DFT results

With rev-vdW-DF2, we obtain for Hg2SnSe2Te (P3m1) a density of 8.501 g/cm³, a mean distance to the nearest neighbour of 2.936 Å, a lattice constant a of 4.214 Å, a lattice constant c of 10.23 Å and a mean distance from the Hg site to its 6 nearest neighbours of 2.958 Å.
With r²SCAN, we obtain for NbTaO5 (C2/m) (C2/m-ordered, unlike-pair fraction 100%) a density of 4.842 g/cm³, a mean distance to the nearest neighbour of 1.864 Å, a lattice constant a of 8.644 Å, a lattice constant b of 6.807 Å, a lattice constant c of 8.374 Å and a β of the conventional cell of 99.90 °.
With GGA-PBEsol, we obtain for BiAlSc2O6 (R3) (R3-ordered, unlike-pair fraction 38%) a density of 5.995 g/cm³, a mean distance to the nearest neighbour of 2.012 Å, a lattice constant a of 5.367 Å and a lattice constant c of 28.11 Å.
Calculations on lithium tetrafluoroaluminate (LiAlF4) (R-3m) with GGA-PBE yield a density of 3.085 g/cm³, a mean distance to the nearest neighbour of 1.960 Å, a lattice constant a of 3.586 Å, a lattice constant c of 15.94 Å and a mean distance from the Al site to its 8 nearest neighbours of 2.026 Å.
Experimentally, AlPO4 (berlinite, P3121) has a density of 2.618 g/cm³ (calculated from X-ray cell). Calculations on aluminum orthophosphate (AlPO4) (Pnma) with r²SCAN yield a density of 3.430 g/cm³, a mean distance to the nearest neighbour of 1.572 Å, a lattice constant a of 8.388 Å, a lattice constant b of 6.133 Å, a lattice constant c of 4.590 Å and a mean distance from the Al site to its 6 nearest neighbours of 1.932 Å.
Calculations on Zn3CdMgTe5 (R3m) with GGA-PBEsol yield a density of 5.333 g/cm³, a mean distance to the nearest neighbour of 2.663 Å, a lattice constant a of 4.388 Å, a lattice constant c of 54.39 Å and a mean distance from the Te site to its 4 nearest neighbours of 2.700 Å.
With GGA-PBEsol, we obtain for ZrTaAlC (P-3m1) a density of 8.337 g/cm³, a mean distance to the nearest neighbour of 2.382 Å, a lattice constant a of 3.181 Å, a lattice constant c of 14.14 Å and a mean distance from the Zr site to its 3 nearest neighbours of 2.246 Å.
With LDA, we obtain for Sn2CaSrO6 (Imm2) a density of 6.085 g/cm³, a mean distance to the nearest neighbour of 2.109 Å, a lattice constant a of 5.636 Å, a lattice constant b of 7.910 Å, a lattice constant c of 5.646 Å and a mean distance from the Sn site to its 6 nearest neighbours of 2.048 Å.
With GGA-PBEsol, we obtain for BaPbHf2O6 (P4/mmm) a density of 9.343 g/cm³, a mean distance to the nearest neighbour of 2.236 Å, a lattice constant a of 4.139 Å, a lattice constant c of 8.273 Å and a mean distance from the Hf site to its 6 nearest neighbours of 2.069 Å.
With GGA-PBEsol, we obtain for Zn3Zr (P63/mmc) a density of 7.595 g/cm³, a mean distance to the nearest neighbour of 2.697 Å, a lattice constant a of 5.810 Å, a lattice constant c of 4.298 Å and a mean distance from the Zr site to its 12 nearest neighbours of 2.847 Å.
As measured, Nb2O5 (phase not stated) has a density of 4.5 g/cm³. With PBE+D3(BJ), we obtain for R-Nb2O5 (C2/m) a density of 4.494 g/cm³, a mean distance to the nearest neighbour of 1.936 Å, a lattice constant a of 11.86 Å, a lattice constant b of 3.108 Å, a lattice constant c of 5.354 Å and a β of the conventional cell of 95.46 °.
With GGA-PBE, we obtain for Nb2ScNaO6 (P4/mmm) a density of 4.604 g/cm³, a mean distance to the nearest neighbour of 2.142 Å, a lattice constant a of 3.989 Å, a lattice constant c of 7.926 Å and a mean distance from the Na site to its 12 nearest neighbours of 2.894 Å.
Calculations on Pb2SnTiO6 (P4/mmm) with r²SCAN yield a density of 8.729 g/cm³, a mean distance to the nearest neighbour of 2.137 Å, a lattice constant a of 4.016 Å, a lattice constant c of 7.985 Å and a mean distance from the Sn site to its 6 nearest neighbours of 2.028 Å.
With GGA-PBE, we obtain for SnPdAg2 (Pmm2) a density of 10.05 g/cm³, a mean distance to the nearest neighbour of 2.881 Å, a lattice constant a of 4.757 Å, a lattice constant b of 6.167 Å, a lattice constant c of 4.967 Å and a mean distance from the Pd site to its 12 nearest neighbours of 2.954 Å.
As measured, CuCl2 (tolbachite, C2/m) has a density of 3.4 g/cm³. Calculations on cupric chloride (CuCl2) (P4/mmm) with PBE+D3(BJ) yield a density of 2.987 g/cm³, a mean distance to the nearest neighbour of 2.244 Å, a lattice constant a of 4.487 Å, a lattice constant c of 3.711 Å and a shortest distance from Cu to another atom of 2.244 Å.
Calculations on AuSbSe2 (P3m1) with GGA-PBEsol yield a density of 6.950 g/cm³, a mean distance to the nearest neighbour of 2.580 Å, a lattice constant a of 4.635 Å, a lattice constant c of 6.120 Å and a mean distance from the Se site to its 4 nearest neighbours of 2.684 Å.
Calculations on NbZrSr2O6 (P4/mmm) with GGA-PBE yield a density of 5.413 g/cm³, a mean distance to the nearest neighbour of 2.213 Å, a lattice constant a of 4.118 Å, a lattice constant c of 8.238 Å and a mean distance from the Nb site to its 6 nearest neighbours of 2.044 Å.
Experimentally, unstrained PtNb3 (Pm-3n) has a density of 11.5 g/cm³. With GGA-PBEsol, we obtain for A15 PtNb3 (Pm-3n) (+2% [110] uniaxial strain) a density of 11.60 g/cm³, a mean distance to the nearest neighbour of 2.639 Å, a shortest distance from Nb to its first shell of neighbours of 2.556 Å, a longest distance from Nb to its first shell of neighbours of 3.191 Å and a mean transverse strain of -0.667 %.
Calculations on PbGe9 (Imm2) with GGA-PBE yield a density of 5.582 g/cm³, a mean distance to the nearest neighbour of 2.523 Å, a lattice constant a of 4.154 Å, a lattice constant b of 20.85 Å, a lattice constant c of 5.915 Å and a mean distance from the Pb site to its 4 nearest neighbours of 2.721 Å.
Calculations on Al2W3Hf3C4 (P-3m1) with GGA-PBE yield a density of 12.09 g/cm³, a mean distance to the nearest neighbour of 2.295 Å, a lattice constant a of 3.133 Å, a lattice constant c of 19.21 Å and a mean distance from the Hf site to its first shell of neighbours of 2.251 Å.
Calculations on InSbSeTe2 (P21/m) with PBE+D3(BJ) yield a density of 6.543 g/cm³, a mean distance to the nearest neighbour of 2.867 Å, a lattice constant a of 7.244 Å, a lattice constant b of 4.162 Å, a lattice constant c of 9.888 Å and a β of the conventional cell of 103.6 °.
Experimentally, Co3Ti (Pm-3m) has a = 3.612 Å (295 K). With GGA-PBEsol, we obtain for L12 Co3Ti a density of 8.381 g/cm³, a mean distance to the nearest neighbour of 2.506 Å, a lattice constant a of 3.544 Å and a mean distance from the Ti site to its 12 nearest neighbours of 2.506 Å.
Calculations on Bi2Cd2O7 (Fd-3m) with GGA-PBE yield a density of 7.864 g/cm³, a mean distance to the nearest neighbour of 2.179 Å, a lattice constant a of 10.84 Å and a mean distance from the Bi site to its 6 nearest neighbours of 2.116 Å.
With r²SCAN, we obtain for PbBaGe2O6 (P4/mmm) a density of 8.333 g/cm³, a mean distance to the nearest neighbour of 2.091 Å, a lattice constant a of 3.882 Å, a lattice constant c of 7.747 Å and a mean distance from the Ge site to its 6 nearest neighbours of 1.939 Å.